First-principles data

formula	symmetry	case	method	result	experimental value
BaHfSb2O8	C2/m	on the lattice of BaHfAs2O8	G0W0+BSE	lowest direct exciton binding energy 1.048 eV; energy of the lowest optically active exciton 3.655 eV; refractive index n at 589 nm with electron-hole interaction 1.901	-
Ba2CN2Br2	#12	biaxial ε∥ = -1%, (001) plane	r2SCAN meta-GGA	energy relative to the unstrained structure 0.742 meV per atom; direction-averaged in-plane stress σip (positive for tension) -0.447 GPa	-
Ba2SrTeS2	#8	-	PET-OMat-S (machine-learned potential)	formation energy -1.94 eV per atom	-
Sc2InAlN4	#166	uniaxial strain ε = +2% along [0001]	PBEsol on HSE06 bands+SOC	directionally averaged electron mobility at 300 K 226.2 cm² V⁻¹ s⁻¹; electron mobility parallel to the applied stress at 300 K 222.9 cm² V⁻¹ s⁻¹; average electron mobility perpendicular to the stress at 300 K 227.8 cm² V⁻¹ s⁻¹; isotropically averaged hole mobility (T = 300 K) 104.7 cm² V⁻¹ s⁻¹; hole mobility parallel to the applied stress at 300 K 181.3 cm² V⁻¹ s⁻¹; average hole mobility perpendicular to the stress at 300 K 66.31 cm² V⁻¹ s⁻¹	-
Ba2CuSe3	#71	-	HSE06 hybrid DFT	elastic Debye temperature θD 216.8 K	-
Y4ZrAl5	#123	-	PET-OMat-S (machine-learned potential)	elastic constant C11 68.87 GPa; elastic constant C12 73.47 GPa; elastic constant C13 58.58 GPa; elastic constant C33 89.26 GPa; elastic constant C44 60.47 GPa	-
BaPtSn2	#166	-	DFT (PBEsol)	elastic Debye temperature θD 201.1 K	-
ZrCu2Ga	#194	-	MACE-MPA-0 (machine-learned potential)	formation energy -0.34 eV per atom	-
Ti4Cr	#87	biaxial ε∥ = -1.5%, (001) plane	CHGNet 0.3.0 (machine-learned potential)	cell volume per atom 15.8 A^3/atom	-
MgZn4Te3Se2	#1	-	DFT (PBEsol)	conduction-band effective mass 0.10 m0	-
Ba2LaBiO6	C2/m	-	HSE12	calculated lowest direct band-gap energy E_dir 4.497 eV	band gap = 1.6 eV (optical absorption)
Tl2Ga2STe3	#156	-	r²SCAN+D3(BJ)	cell volume per atom 31.4 A^3/atom	-
MgLaAgSiGe	#20	-	HISS+SOC	cell volume per atom 20.9 A^3/atom	-
Ti3HfC3N	#38	-	r²SCAN+D3(BJ)-ATM+SOC	calculated bandgap energy 0.00 eV	-
BaBi2O4	#12	biaxial ε∥ = +1.2%, (100) plane	r²SCAN+D3(BJ)	energy relative to the unstrained structure 1.298 meV per atom; direction-averaged in-plane stress σip (positive for tension) 0.873 GPa	-
AgRb2VO4	#121	under an applied pressure of 2.5 GPa	DFT (PBEsol)	wavenumber of the lowest-lying optical phonon at the Brillouin zone centre (negative if imaginary) -96.46 cm-1; direction-averaged optical dielectric constant 3.513; isotropically averaged refractive index n(λ → ∞) 1.874; refractive index difference ne − no 0.174	-